Hg2 Se7 Zn5 in Imm2, substitutional Al on the Hg site, 1 out of 4 / HSE06 hybrid DFT / computed width of the largest electronic gap close to E$_{F}$: 1.243 eV / computed energy gap between occupied and unoccupied states: 0.000 eV
InAl5N5P in Cm / B3LYP / computed width of the largest electronic gap close to E$_{F}$: 1.320 eV / computed energy gap between occupied and unoccupied states: 1.320 eV
MgGeO$_{3}$ ilmenite / PBEsol+U / computed width of the largest electronic gap close to E$_{F}$: 4.061 eV / computed energy gap between occupied and unoccupied states: 4.061 eV [experiment: MgGeO3 (Pbca): optical gap 5.68 eV (polycrystal, 295 K, diffuse reflectance)]
Mg2 N3 P1 in Cmc2$_{1}$, substitutional Pd on the Mg site, 1 out of 12 / HISS / computed width of the largest electronic gap close to E$_{F}$: 3.324 eV / computed energy gap between occupied and unoccupied states: 3.324 eV [experiment: undoped Mg2 N3 P1 (Cmc21): band gap 5.3 eV (powder, N K-edge X-ray emission and absorption spectroscopy)]
YSc3Al4N8 in Cm, neutral N vacancy (site 6 of 8), 48-atom cell / HSE06 hybrid DFT / computed width of the largest electronic gap close to E$_{F}$: 1.232 eV / computed energy gap between occupied and unoccupied states: 0.000 eV
CoB2O4 in C2/c, Sb substituting for Co, 25% Sb / HISS (remark: not the ground state) / computed width of the largest electronic gap close to E$_{F}$: 2.333 eV / computed energy gap between occupied and unoccupied states: 2.333 eV / total magnetic moment per cell: 8 μB / max. atomic spin moment m$_{s}$: 2.650 μB
Sc1 Se2, neutral Se vacancy (4-fold site) in a sheet, 36-site supercell / r²SCAN+D3(BJ) / computed width of the largest electronic gap close to E$_{F}$: 1.800 eV / computed energy gap between occupied and unoccupied states: 1.800 eV
As1 Ga3 P2 in Pmn2$_{1}$, neutral Ga vacancy (next to 1 As and 3 P), 24-site supercell / HSE06 hybrid DFT / computed width of the largest electronic gap close to E$_{F}$: 1.362 eV / computed energy gap between occupied and unoccupied states: 0.000 eV
In4Se3S in Pmm2 / r²SCAN+D3(BJ) / computed width of the largest electronic gap close to E$_{F}$: 0.917 eV / computed energy gap between occupied and unoccupied states: 0.917 eV
Ge1 Hf1 O4 in C2/c, substitutional Si on the Ge site, 1 out of 4 / GGA-PBEsol (remark: doubtful: it relaxed to a cell whose proportions differ from the given one's by over 8%) / computed width of the largest electronic gap close to E$_{F}$: 4.341 eV / computed energy gap between occupied and unoccupied states: 4.341 eV
Cl6 Cs1 Nb1 in R$\bar{3}$m / PBE0 / computed width of the largest electronic gap close to E$_{F}$: 3.921 eV / computed energy gap between occupied and unoccupied states: 3.921 eV
Ga2Al11GeB2N16 in Fmm2 / HSE06 hybrid DFT / computed width of the largest electronic gap close to E$_{F}$: 3.383 eV / computed energy gap between occupied and unoccupied states: 0.000 eV
In4 N8 Sc1 Y3 in Cm, substitutional Ti on the In site (site 3 of 4), 1 out of 8 / r2SCAN meta-GGA / computed width of the largest electronic gap close to E$_{F}$: 1.432 eV / computed energy gap between occupied and unoccupied states: 0.000 eV
TaTe2H in R3m, Bi substituting for Te (site 2 of 2), 1 in 32 / DFT-LDA / computed width of the largest electronic gap close to E$_{F}$: 0.835 eV / computed energy gap between occupied and unoccupied states: 0.000 eV
Cu2 Rb2 S4 Zr1 in P$\bar{1}$, substitutional Sr on the Rb site, 1 out of 6 / HSE06 hybrid DFT / computed width of the largest electronic gap close to E$_{F}$: 0.741 eV / computed energy gap between occupied and unoccupied states: 0.000 eV
F6 Pb1 Pd1 in R$\bar{3}$m / r²SCAN+rVV10 / computed width of the largest electronic gap close to E$_{F}$: 1.799 eV / computed energy gap between occupied and unoccupied states: 1.799 eV
Cu1 In1 O6 Si2 in R3, substitutional Sb on the Si site (site 1 of 2), 1 out of 8 / PBEsol+SOC / computed width of the largest electronic gap close to E$_{F}$: 0.296 eV / computed energy gap between occupied and unoccupied states: 0.000 eV
Sb2 Se2 Te1 in R$\bar{3}$m, substitutional O on the Se site, 1 out of 14 / r²SCAN0 / computed width of the largest electronic gap close to E$_{F}$: 1.533 eV / computed energy gap between occupied and unoccupied states: 1.533 eV
Li5 N4 Re1 in Pmmn / DD-r²SCANH / computed width of the largest electronic gap close to E$_{F}$: 4.709 eV / computed energy gap between occupied and unoccupied states: 4.709 eV
Cd5 S1 Se1 Te3 in Cm, neutral Se self-interstitial, 30-site supercell / HSEsol / computed width of the largest electronic gap close to E$_{F}$: 1.078 eV / computed energy gap between occupied and unoccupied states: 1.078 eV
Al1 In6 N8 Sc1 in C2/m, neutral N vacancy (site 3 of 4), 32-site supercell / r²SCAN+rVV10 / computed width of the largest electronic gap close to E$_{F}$: 0.911 eV / computed energy gap between occupied and unoccupied states: 0.000 eV
SrCa3Sn4O12 in Pm, neutral O vacancy (site 8 of 8), 40-atom cell / DD-r²SCANH / computed width of the largest electronic gap close to E$_{F}$: 3.221 eV / computed energy gap between occupied and unoccupied states: 3.221 eV
Zn5SSe2Te2 in Cm, neutral Zn vacancy (next to 1 S and 3 Se), 30-atom cell / DFT-LDA / computed width of the largest electronic gap close to E$_{F}$: 1.102 eV / computed energy gap between occupied and unoccupied states: 0.000 eV
Ba2 La1 Nb1 O6 in C2/m, substitutional Sc on the Ba site, 1 out of 6 / HSE06 hybrid DFT / computed width of the largest electronic gap close to E$_{F}$: 4.088 eV / computed energy gap between occupied and unoccupied states: 0.000 eV / total magnetic moment per cell: 1 μB / max. atomic spin moment m$_{s}$: 0.234 μB